Within r2SCANh, zirconium dodecaboride (Fm-3m) is found to have an elastic constant C33 of 448 GPa, an elastic constant C44 of 272 GPa and an elastic constant C66 of 272 GPa. When it is measured, the C44 is 265 GPa (low-temperature measurement).
NbFeSb (F-43m) was studied in r2SCAN0, where its bulk modulus equals 79 GPa.